Measurements on unstrained NbNaO3 (Pbcm) find a smallest direct gap of 4.45 eV (295 K, spectroscopic ellipsometry). Calculations on T2-phase NbNaO3 (+1% (110) biaxial strain) with HSE06@PBE yield a calculated minimum direct energy gap of 3.717 eV.

With PBE+D3, we obtain for BiCdO2Cl (P2_1/m, #11) (uniaxial strain ε = +1% along [001]) a calculated minimum direct energy gap of 3.019 eV.

With GW (G0W0 from PBE), we obtain for TiSr2GeO6 (Fm-3m, #225) a calculated minimum direct energy gap of 4.408 eV.

Calculations on In2AgRbBr8 (P-1, #2) with HSE06@PBE yield a calculated minimum direct energy gap of 1.958 eV.

When unstrained Ta2O5 (Amm2) is measured, the band gap is 4.0 eV (powder, diffuse reflectance). Calculations on B-Ta2O5 (+2.4% (001) biaxial strain) with DFT (r2SCAN) yield a calculated minimum direct energy gap of 3.586 eV.

With HSE03, we obtain for AlGa2ScO6 (R3, #146) (in the ScIn2AlO6 lattice) a calculated minimum direct energy gap of 4.136 eV.

With HSE06@PBE, we obtain for NbTaAl2O8 (Cm, #8) (+2.4% (010) biaxial strain) a calculated minimum direct energy gap of 5.879 eV.

As measured, unstrained CdTe (F-43m) has a band gap of 1.44 eV. Calculations on zinc-blende CdTe (F-43m) (-1% uniaxial strain along [111]) with GW (G0W0 from PBE) yield a calculated minimum direct energy gap of 1.427 eV.

Calculations on LiSb3O8 (P2_1/c, #14) (at a pressure of 3 GPa) with DFT (PBEsol) yield a calculated minimum direct energy gap of 1.259 eV.

With GW (G0W0 from PBE), we obtain for AlB2P2As (P3m1) a calculated minimum direct energy gap of 2.237 eV.

With r2SCAN+rVV10, we obtain for Sn2TiS2Se4 (P3m1, #156) (uniaxial strain ε = +1% along [11-20]) (remark: doubtful: the gap is so narrow that the bands may be crossed or inverted) a calculated minimum direct energy gap of 0.388 eV.

Calculations on GaSc4YN6 (P4mm, #99) (at a pressure of 6 GPa) with hybrid DFT (HSE06) yield a calculated minimum direct energy gap of 0.936 eV.